Simulation summary

BaLaSr$_8$Zn$_2$ (space group I4/mmm) was studied in GGA-PBEsol, where its volume equals 41.8 Å³/atom. Within HSE06 hybrid DFT, Hg$_2$MgS$_6$Zn$_3$ (space group P3m1) (at 2 GPa) is found to have a volume of 21.7 Å³/atom. Within GGA-PBEsol, AlCu$_2$Y$_3$ (space group P4/mmm) is found to have a volume of 21.0 Å³/atom. ordered SnS$_{0.4}$Se$_{0.6}$ (space group I4/mmm) was studied in CAM-B3LYP+SOC (remark: doubtful: it relaxed to a cell whose proportions differ from the given one's by over 8%), where its volume equals 29.8 Å³/atom. SrMgGe (space group Pnma) was studied in GGA-PBEsol, where its volume equals 25.1 Å³/atom. Within HSE06+D3(BJ), Pt$_3$SSe$_5$ (space group R3) (remark: doubtful: it relaxed to a cell whose proportions differ from the given one's by over 8%) is found to have a volume of 18.8 Å³/atom. FrKBr2 (space group R-3m) was studied in HSE06 hybrid DFT, where its volume equals 44.4 Å³/atom. Within r2SCAN meta-GGA, ThCr2Si2-type SrCo2Si2 (space group I4/mmm) is found to have a volume of 16.5 Å³/atom. CuPdV$_3$ (space group I4mm) was studied in PET-OMat-S (machine-learned potential), where its volume equals 13.5 Å³/atom. Within LAK, Y2ScSi6 (space group P6/mmm) is found to have a volume of 18.5 Å³/atom. GaAl3P3As (space group Pmm2) was studied in GGA-PBEsol, where its volume equals 20.9 Å³/atom. ordered HgSe$_{0.25}$Te$_{0.75}$ (space group Pmm2) was studied in PET-MAD-S 1.6+D3(BJ) (machine-learned potential), where its volume equals 33.4 Å³/atom. Within DFT-LDA, AgAlCa$_2$Te$_4$ (space group I$\bar{4}$2m) is found to have a volume of 34.7 Å³/atom. chalcostibite CuSbS2 (space group Pnma) (-2.4% biaxial strain in the (100) plane) was studied in GGA-PBEsol, where its volume equals 19.4 Å³/atom. Experimentally, unstrained CuSbS2 (Pnma) has a volume of 20.69 Å³/atom (diffraction). Within MS-B86bl, C11b PdTi$_2$ (-4.5% biaxial strain in the (100) plane) is found to have a volume of 15.4 Å³/atom. Measurements on unstrained PdTi2 (I4/mmm) find a volume of 16.00 Å³/atom (diffraction). Within LAK, rhombohedral KNbO3 (space group R3m) (-1% biaxial strain in the (0001) plane) is found to have a volume of 13.4 Å³/atom. In experiments on unstrained KNbO3 (P4mm), the volume is 12.98 Å³/atom (diffraction). Nd2Ru2GeSi (space group P4mm) (at p = 4 GPa) was studied in HSE06 hybrid DFT, where its volume equals 19.9 Å³/atom. Al$_2$Cu$_3$La (space group P6/mmm) was studied in HSE12s+SOC, where its volume equals 17.5 Å³/atom. Within r2SCAN meta-GGA, AsBiNbTa (space group Pmm2) is found to have a volume of 20.2 Å³/atom. Ac2SeSTe (space group #156) was studied in GGA-PBEsol, where its volume equals 33.3 Å³/atom. Within GFN1-xTB (tight binding), PbGe7 (space group I-42m) is found to have a volume of 26.1 Å³/atom. zinc blende BP (space group F$\bar{4}$3m) (-2% biaxial strain in the (110) plane) was studied in r2SCAN meta-GGA, where its volume equals 11.2 Å³/atom. As measured, unstrained BP (F-43m) has a volume of 11.77 Å³/atom (diffraction). I$_3$Li$_2$Tl (space group P$\bar{4}$m2) was studied in DFT-LDA, where its volume equals 31.8 Å³/atom. Within LAK, ordered GaSb$_{0.75}$P$_{0.25}$ (space group P$\bar{4}$3m) is found to have a volume of 28.0 Å³/atom.